Simulation summary

| compound | space group | case | theory | result | expt. |
|---|---|---|---|---|---|
| TiNiSi | F-43m | +1.2% uniaxial strain along [001] | PET-OMat-S (machine-learned potential) | mean lattice thermal conductivity at 300 K 29.79 W/(m K); lattice thermal conductivity across the c axis at 300 K 30.13 W/(m K); lattice thermal conductivity along the c axis at 300 K 29.13 W/(m K); mean lattice thermal conductivity at 300 K with a single isotope of each element 33.87 W/(m K) | - |
| CdY | Pm-3m, no. 221 | - | DFT-PBEsol | volume 25.1 Å³/atom | volume = 25.72 Å³/atom (diffraction) |